Simulation summary

Formula  Symmetry  Case  experimental value  Functional  Remark  Result
tetragonal Ba2Pb2Zr3NbO12  I4mm  -  -  PBEsol  -  average volume per atom 14.2 A^3/atom
trigonal MgGe2Br6  P-3m1  -  -  rVV10  -  calculated largest gap near E_F 2.205 eV; calculated E_LUMO − E_HOMO 2.205 eV
cubic LaB6(111) surface  Pm-3m  7.2 Å film  work function 2.9 eV (single crystal, (111) face, thermionic and retarding methods)  PBEsol  -  E_vac − E_F 4.50 eV
orthorhombic ordered Sn0.5Ge0.5Se  Pmc2_1  two-dimensional (2D) nanosheet, 1 layer  -  HSE06@PBE  -  calculated energy gap 1.48 eV
zinc blende AlN(110) surface  -  9.2 Å film  AlN (F-43m): smallest direct gap 5.93 eV (film, spectroscopic ellipsometry)  r2SCAN  -  calculated smallest direct gap 3.529 eV
tetragonal FeB  I4_1/amd  -  FeB (Pnma): ordered moment 1.1 μB (for Fe, 4 K, magnetisation)  r2SCAN  -  density of states N(E) averaged over approximately E_F ± 0.2 eV 0.562 states/eV per atom; spin polarisation of the electronic states near the Fermi level -46.82 %; maximum site-projected spin moment 1.658 Bohr magnetons
monoclinic In3PSb2  Cm  neutral point defect V_In (next to 2 P and 2 Sb), 30-atom cell  -  PBEsol+D3  -  calculated E_LUMO − E_HOMO 0.000 eV
SnSiGe2  P3m1  In substituting for Sn (site 3 of 3), 1 in 9  -  r2SCAN  doubtful: it includes the strain energy of another functional's geometry  substitutional energy 0.16 eV
β-GaS  P6_3/mmc  two-dimensional (2D) nanosheet, 4 layers  GaS (2H hexagonal, P63/mmc): band gap 2.7 eV (few layers, 5 layers, spectroscopic imaging ellipsometry)  LDA  -  calculated energy gap 1.67 eV
orthorhombic CoPtSi2  Pmn2_1  point defect Pd_Pt, 1 in 8  -  PBEsol  -  a 3.410 Å; b 5.250 Å; unit-cell edge length c 5.875 Å; average of the 10 shortest interatomic distances from the doping site 2.563 Å; relative change in mean atomic volume -0.191 %
hexagonal ordered W0.5Mo0.5S2  P-6m2  neutral point defect Mo_i, 24-atom cell, from the pure elements  -  rVV10  doubtful: it includes the strain energy of another functional's geometry  energy of formation 3.11 eV
hexagonal ordered Hg0.5Zn0.5Se  P6_3mc  -  -  PET-OMAD-S (machine-learned potential)  -  G_VRH 19.77 GPa; E_VRH 52.98 GPa; elastic stiffness c11 78.30 GPa; elastic stiffness c12 43.38 GPa; elastic stiffness c13 38.09 GPa; elastic stiffness c33 102.8 GPa